Benchmark for AlCl3·6H2O (R-3c)

Volume. Calculations give 10.48 Å³/atom with r²SCAN+rVV10. In the lab it is 10.92 Å³/atom (diffraction).

Density. Calculations give 1.74 g/cm³ with r²SCAN+rVV10. Experiment gives 1.666 g/cm³ (chloraluminite, from X-ray cell) and 1.66 g/cm³ (single crystal).

Formation energy. Calculations give -1.316 eV/atom with r²SCAN+rVV10. Measurements give -2683 kJ/mol for AlCl3(H2O)6, or -1.264 eV/atom (formation enthalpy, chloraluminite, 298 K), -2691.6 kJ/mol for AlCl3(H2O)6, or -1.268 eV/atom (formation enthalpy, hexagonal, 298 K), -2693 kJ/mol for AlCl3(H2O)6, or -1.269 eV/atom (formation enthalpy, trigonal, 298.15 K) and -2685 kJ/mol for AlCl3(H2O)6, or -1.265 eV/atom (formation enthalpy, single crystal).